Simulation summary

| formula | symmetry | case | functional | result | experiment |
|---|---|---|---|---|---|
| elpasolite Cs2KCuF6 | - | - | r2SCAN | cell parameter a 8.947 angstrom; theoretical density 4.474 g/cc; ⟨dNN⟩ 2.225 angstrom | a = 8.894 Å (diffraction) |
| NaNCO | R-3 | - | r2SCAN | cell parameter a 16.16 angstrom; lattice parameter c 5.664 angstrom; theoretical density 1.517 g/cc; ⟨dNN⟩ 1.493 angstrom | - |
| PtZn3 | P4/mmm | - | r2SCAN | cell parameter a 2.893 angstrom; lattice parameter c 6.834 angstrom; theoretical density 11.36 g/cc; ⟨dNN⟩ 2.655 angstrom; mean Zn–neighbor distance (12 nearest neighbors) 2.746 angstrom | - |
| γ-Mg2GeO4 | - | under 3 GPa | PBEsol | cell parameter a 8.214 angstrom; theoretical density 4.440 g/cc; ⟨dNN⟩ 1.859 angstrom; shortest Mg–neighbor distance in the first coordination shell 2.051 angstrom; longest center-to-vertex distance in the Mg coordination polyhedron 2.051 angstrom; ΔV/V -1.665 % | Mg2GeO4 (spinel, Fd-3m) at ambient pressure: a = 8.225 Å; Mg2GeO4 (spinel, Fd-3m) at ambient pressure: density 4.38 g/cm³ |
| CdHg2Te3 (cadmium mercury telluride) | Cmc2_1 | - | r2SCAN | cell parameter a 13.91 angstrom; unit cell dimension b 8.031 angstrom; lattice parameter c 7.616 angstrom; theoretical density 6.999 g/cc; ⟨dNN⟩ 2.840 angstrom | - |
| Ir3Si | I4/mcm | - | r2SCAN | cell parameter a 5.244 angstrom; lattice parameter c 7.978 angstrom; theoretical density 18.31 g/cc; ⟨dNN⟩ 2.468 angstrom; mean Si–neighbor distance (8 nearest neighbors) 2.519 angstrom | a = 5.22, c = 7.95 Å (U3Si type), density 18.52 g/cm³ (SeTl type) |
| BiTeF | P6_3mc | biaxial ε∥ = +1%, (0001) plane | r2SCAN | cell parameter a 4.215 angstrom; lattice parameter c 10.96 angstrom; theoretical density 7.005 g/cc; ⟨dNN⟩ 2.710 angstrom; shortest Bi–neighbor distance in the first coordination shell 2.560 angstrom; longest center-to-vertex distance in the Bi coordination polyhedron 2.560 angstrom | - |
| Ti6BSi2 | P-62m | - | r2SCAN | cell parameter a 6.774 angstrom; lattice parameter c 3.303 angstrom; theoretical density 4.481 g/cc; ⟨dNN⟩ 2.495 angstrom | a = 6.803, c = 3.337 Å (polycrystal, 295 K, X-ray diffraction) |
| ordered Sn0.75Ge0.25O2 | P-4m2 | - | r2SCAN | cell parameter a 3.932 angstrom; lattice parameter c 9.947 angstrom; theoretical density 6.011 g/cc; ⟨dNN⟩ 1.980 angstrom; shortest Sn–neighbor distance in the first coordination shell 2.032 angstrom; longest center-to-vertex distance in the Sn coordination polyhedron 2.099 angstrom | - |
| Cs3SO4F | P-43m | - | HSE06 | cell parameter a 5.977 angstrom; theoretical density 3.996 g/cc; ⟨dNN⟩ 2.151 angstrom | - |
| ordered Mg0.75Hg0.25S | Cmmm | - | r2SCAN | cell parameter a 7.493 angstrom; unit cell dimension b 10.61 angstrom; lattice parameter c 3.748 angstrom; theoretical density 4.479 g/cc; ⟨dNN⟩ 2.617 angstrom | - |
| Zr6PtSb2 (zirconium platinum antimonide) | P-62m | biaxial ε∥ = +2.4%, (11-20) plane | r2SCAN | cell parameter a 7.953 angstrom; lattice parameter c 3.804 angstrom; theoretical density 8.034 g/cc; ⟨dNN⟩ 2.886 angstrom; shortest Sb–neighbor distance in the first coordination shell 2.978 angstrom; longest center-to-vertex distance in the Sb coordination polyhedron 3.091 angstrom | - |